Computed values

Q: What does DFT-r2SCAN give for La2Sn2O7 (Fd-3m)?
A: The compression modulus is 173 GPa.
Measurements on La2Sn2O7 (Fd-3m) find a bulk modulus of 188.9 GPa (powder, ultrasonic resonance).

Task: estimate the r2SCAN+rVV10 result for Li3MgZnAl7Sb4Te8 (P1, No. 1).
Answer: compression modulus 40 GPa

Task: estimate the DFT-r2SCAN result for CaIrIn2 (Pnma, No. 62).
Answer: compression modulus 80 GPa

Task: estimate the DFT-r2SCAN result for Hf3C2Sb2 (R-3m, No. 166).
Answer: compression modulus 56 GPa

Q: What does r2SCAN+rVV10 give for ZnBe3Se4 (Pmm2, No. 25)?
A: The compression modulus is 78 GPa.

Task: estimate the DFT-r2SCAN result for Nb2Mo2O11 (P21212, No. 18).
Answer: compression modulus 132 GPa

Task: estimate the DFT-r2SCAN result for IrGe2 (Cmce, No. 64).
Answer: compression modulus 168 GPa

Q: What does r2SCAN+U give for La7Cu16AuO32 (P1, No. 1)?
A: The compression modulus is 146 GPa.

Task: estimate the DFT-r2SCAN result for Mo2Mn6Si2B3 (Pmmn, No. 59).
Answer: compression modulus 167 GPa

Task: estimate the DFT-r2SCAN result for Sc7C2O6 (R-3m).
Answer: compression modulus 171 GPa

Task: estimate the DFT-r2SCAN result for CaTi4Sn3O12 (P4mm).
Answer: compression modulus 70 GPa

Q: What does r2SCAN+rVV10 give for Na3Ba4CuTe4F4 (P-42m, No. 111)?
A: The compression modulus is 39 GPa.

Q: What does r2SCAN+rVV10 give for tetraindium triselenide (Pnnm, No. 58)?
A: The compression modulus is 34 GPa.

Q: What does r2SCAN+rVV10 give for Mg2ZnTeO6 (Pna21, No. 33)?
A: The compression modulus is 144 GPa.

Task: estimate the DFT-r2SCAN result for Mn4FeGe3 (P-31m, No. 162).
Answer: compression modulus 108 GPa

Task: estimate the DFT-r2SCAN result for FePtB (Cmcm, No. 63).
Answer: compression modulus 218 GPa